Calculated properties

## Cu₂O₂S in I4̄
r2SCAN+D4 results
atomic volume: 14 Å³/atom

## ThRh₂Pb in Fm3̄m
DFT (PBEsol) results
atomic volume: 20 Å³/atom

## VPd2 in Immm
DFT (r2SCAN) results
atomic volume: 14 Å³/atom
experiment: volume 14.18 Å³/atom (diffraction)

## BeSnF4 in C2/c
r2SCAN+rVV10 results
atomic volume: 13 Å³/atom